First-principles data

trigonal Se (space group P3121) was studied in optB88-vdW (remark: doubtful: it relaxed to a cell whose proportions differ from the given one's by over 8%), where its elastic constant C33 equals 86.13 GPa, its elastic constant C44 equals 28.52 GPa, its Poisson's ratio (Hill average) equals 0.245, its longitudinal speed of sound in a polycrystal equals 2.973 km/s, its transverse speed of sound in a polycrystal equals 1.728 km/s and its elastic Debye temperature equals 192.2 K. In the lab, it shows a C33 of 74.1 GPa (hexagonal, single crystal, 300 K), a C44 of 14.9 GPa (hexagonal, single crystal, 300 K), a Poisson's ratio of 0.27, a longitudinal speed of sound of 3350 m/s (293 K) and a Debye temperature of 150 K (hexagonal, determined at low temperature). In the lab, Se (amorphous) shows a transverse speed of sound of 0.96 km/s (290 K).
Within DFT-r2SCAN, InAl2As2Bi (space group P3m1) (at the lattice parameters of InAl2As2Sb) is found to have an elastic constant C33 of 122.5 GPa, an elastic constant C44 of 22.07 GPa, a Poisson's ratio (Hill average) of 0.316, a longitudinal speed of sound in a polycrystal of 4.176 km/s, a transverse speed of sound in a polycrystal of 2.166 km/s and an elastic Debye temperature of 241.6 K.
Within DFT (LDA), ordered Ga0.5Al0.5P (space group R3m) is found to have an elastic constant C33 of 191.7 GPa and an elastic constant C44 of 42.91 GPa.
TaWCN (space group P3m1) was studied in DFT-PBEsol, where its elastic constant C33 equals 895.4 GPa and its elastic constant C44 equals 271.6 GPa.
ordered In0.5Sc0.5N (space group P3m1) (at the lattice parameters of InAlN2) was studied in DFT-PBEsol, where its elastic constant C33 equals 286.8 GPa and its elastic constant C44 equals 17.84 GPa.
K2PtH4 (space group I4/mmm) was studied in DFT-PBEsol, where its elastic constant C33 equals 36.66 GPa, its elastic constant C44 equals 8.98 GPa, its Poisson's ratio (Hill average) equals 0.290, its longitudinal speed of sound in a polycrystal equals 2.820 km/s, its transverse speed of sound in a polycrystal equals 1.534 km/s and its elastic Debye temperature equals 196.0 K.
2H-stannic sulfide (space group P-3m1) was studied in optB88-vdW, where its elastic constant C33 equals 32.99 GPa, its elastic constant C44 equals 11.76 GPa and its Poisson's ratio (Hill average) equals 0.250. Measurements on SnS2 (P-3m1) find a C33 of 39 GPa (2H (also labelled 1T), trigonal berndtite, single crystal, 295 K, rho*v_L^2 from time-domain Brillouin scattering velocity).
chalcopyrite silver gallium ditelluride was studied in DFT-PBE, where its elastic constant C33 equals 55.79 GPa, its elastic constant C44 equals 21.73 GPa, its Poisson's ratio (Hill average) equals 0.336, its longitudinal speed of sound in a polycrystal equals 3.404 km/s, its transverse speed of sound in a polycrystal equals 1.690 km/s and its elastic Debye temperature equals 177.4 K. In the lab, it shows a longitudinal speed of sound of 2.99 km/s and a Debye temperature of 212 K (chalcopyrite).
Within DFT-PBEsol, HfVN2 (space group P-6m2) is found to have an elastic constant C33 of 622.8 GPa, an elastic constant C44 of 126.1 GPa, a Poisson's ratio (Hill average) of 0.276, a longitudinal speed of sound in a polycrystal of 6.812 km/s, a transverse speed of sound in a polycrystal of 3.790 km/s and an elastic Debye temperature of 585.4 K.
In2GaP2Bi (space group P3m1) was studied in DFT (LDA), where its elastic constant C33 equals 115.0 GPa, its elastic constant C44 equals 25.94 GPa, its Poisson's ratio (Hill average) equals 0.288, its longitudinal speed of sound in a polycrystal equals 4.126 km/s, its transverse speed of sound in a polycrystal equals 2.251 km/s and its elastic Debye temperature equals 250.3 K.
Within r²SCAN+D3(BJ), aurous bromide (space group P4_2/ncm) is found to have an elastic constant C33 of 21.86 GPa, an elastic constant C44 of 9.22 GPa and a Poisson's ratio (Hill average) of 0.321.
MgGaCH (space group P4/mmm) was studied in DFT-PBEsol, where its elastic constant C33 equals 222.0 GPa and its elastic constant C44 equals 53.33 GPa.
Within PBE+D3(BJ), alpha-MgCl2 (space group R-3m) is found to have an elastic constant C33 of 23.86 GPa, an elastic constant C44 of 5.32 GPa and a Poisson's ratio (Hill average) of 0.259.
ordered Sn0.5Ge0.5Se2 (space group P-3m1) was studied in PBE+D3(BJ), where its elastic constant C33 equals 29.48 GPa, its elastic constant C44 equals 10.16 GPa and its Poisson's ratio (Hill average) equals 0.286.
Within DFT-PBEsol, YHF2 (space group P4/mmm) is found to have an elastic constant C33 of 96.49 GPa, an elastic constant C44 of 7.56 GPa and a Poisson's ratio (Hill average) of 0.313.
wurtzite InP (space group P63mc) was studied in DFT (LDA), where its elastic constant C33 equals 138.1 GPa and its elastic constant C44 equals 27.60 GPa.
Within DFT-PBEsol, rorisite (CaFCl) (space group P4/nmm) is found to have an elastic constant C33 of 71.27 GPa, an elastic constant C44 of 34.03 GPa, a Poisson's ratio (Hill average) of 0.286, a longitudinal speed of sound in a polycrystal of 5.637 km/s, a transverse speed of sound in a polycrystal of 3.086 km/s and an elastic Debye temperature of 400.8 K.
wurtzite zinc monoselenide was studied in DFT-PBEsol, where its elastic constant C33 equals 123.3 GPa and its elastic constant C44 equals 23.32 GPa.
Within DFT-PBE, rutile germanium(IV) oxide (space group P4_2/mnm) is found to have an elastic constant C33 of 495.8 GPa, an elastic constant C44 of 130.1 GPa, a Poisson's ratio (Hill average) of 0.248, a longitudinal speed of sound in a polycrystal of 7.841 km/s, a transverse speed of sound in a polycrystal of 4.538 km/s and an elastic Debye temperature of 701.9 K. When it is measured, the C33 is 599.4 GPa (single crystal, ultrasonics), the C44 is 161.5 GPa (rutile structure, 298 K), the Poisson's ratio is 0.26 (tetragonal), the longitudinal speed of sound is 8.56 km/s (rutile, 298 K), the transverse speed of sound is 4.902 km/s (rutile, 293 K, Hill average of single-crystal elastic constants, ultrasonic pulse) and the Debye temperature is 773.3 K (rutile, 293 K, from elastic constants, Hill average of single-crystal elastic constants, ultrasonic pulse).
LiTi3S6 (space group P-3m1) was studied in PBE+D3(BJ), where its elastic constant C33 equals 77.27 GPa, its elastic constant C44 equals 24.25 GPa and its Poisson's ratio (Hill average) equals 0.203.
wurtzite aluminum monophosphide (space group P6_3mc) was studied in DFT (LDA), where its elastic constant C33 equals 178.5 GPa, its elastic constant C44 equals 36.90 GPa, its Poisson's ratio (Hill average) equals 0.284, its Vickers hardness (empirical estimate) equals 6.869 GPa, its longitudinal speed of sound in a polycrystal equals 7.938 km/s and its transverse speed of sound in a polycrystal equals 4.358 km/s. Measurements on AlP (zincblende, F-43m) find a Knoop hardness of 500 kgf/mm².
In2GaN3 (space group P3m1) was studied in DFT-r2SCAN, where its elastic constant C33 equals 307.1 GPa, its elastic constant C44 equals 54.48 GPa, its Poisson's ratio (Hill average) equals 0.313, its Vickers hardness (empirical estimate) equals 9.804 GPa, its longitudinal speed of sound in a polycrystal equals 5.994 km/s and its transverse speed of sound in a polycrystal equals 3.127 km/s.
Within DFT (LDA), rhombohedral tungsten(IV) sulfide is found to have an elastic constant C33 of 66.16 GPa, an elastic constant C44 of 28.42 GPa and a Poisson's ratio (Hill average) of 0.200.
Within DFT-PBE, ordered In0.25Ga0.25Al0.5Sb (space group P-4m2) is found to have an elastic constant C33 of 69.13 GPa, an elastic constant C44 of 32.64 GPa, a Poisson's ratio (Hill average) of 0.257, a Vickers hardness (empirical estimate) of 3.942 GPa, a longitudinal speed of sound in a polycrystal of 4.095 km/s and a transverse speed of sound in a polycrystal of 2.342 km/s.
Within rev-vdW-DF2, Ti2SeTe3 (space group P3m1) is found to have an elastic constant C33 of 35.43 GPa, an elastic constant C44 of 5.61 GPa and a Poisson's ratio (Hill average) of 0.324.
CH (space group P-3m1) was studied in rev-vdW-DF2, where its elastic constant C33 equals 28.21 GPa, its elastic constant C44 equals 4.59 GPa and its Poisson's ratio (Hill average) equals 0.177.
Within DFT-PBE, ordered Si0.5Ge0.5 (space group I-4m2) is found to have an elastic constant C33 of 128.7 GPa, an elastic constant C44 of 65.87 GPa, a Poisson's ratio (Hill average) of 0.199, a Vickers hardness (empirical estimate) of 8.342 GPa, a longitudinal speed of sound in a polycrystal of 6.234 km/s and a transverse speed of sound in a polycrystal of 3.820 km/s.
V4C3Si (space group P6_3/mmc) was studied in DFT-PBEsol, where its elastic constant C33 equals 425.9 GPa, its elastic constant C44 equals 197.8 GPa, its Poisson's ratio (Hill average) equals 0.242, its longitudinal speed of sound in a polycrystal equals 9.179 km/s, its transverse speed of sound in a polycrystal equals 5.358 km/s and its elastic Debye temperature equals 823.9 K.
Within DFT-PBE, YAlN2 (space group P3m1) is found to have an elastic constant C33 of 206.3 GPa, an elastic constant C44 of 34.45 GPa, a Poisson's ratio (Hill average) of 0.352, a longitudinal speed of sound in a polycrystal of 6.727 km/s, a transverse speed of sound in a polycrystal of 3.212 km/s and an elastic Debye temperature of 441.6 K.
ilmenite-type magnesium metastannate was studied in DFT-PBEsol, where its elastic constant C33 equals 227.0 GPa, its elastic constant C44 equals 70.84 GPa, its Poisson's ratio (Hill average) equals 0.279, its longitudinal speed of sound in a polycrystal equals 6.748 km/s, its transverse speed of sound in a polycrystal equals 3.733 km/s and its elastic Debye temperature equals 551.0 K.
magnesium germanium nitride (space group P3m1) was studied in DFT-PBEsol, where its elastic constant C33 equals 275.7 GPa and its elastic constant C44 equals 53.93 GPa.
ScInO3 (space group R32) was studied in DFT-PBE, where its elastic constant C33 equals 225.2 GPa, its elastic constant C44 equals 66.27 GPa, its Poisson's ratio (Hill average) equals 0.319, its longitudinal speed of sound in a polycrystal equals 6.807 km/s, its transverse speed of sound in a polycrystal equals 3.507 km/s and its elastic Debye temperature equals 501.8 K.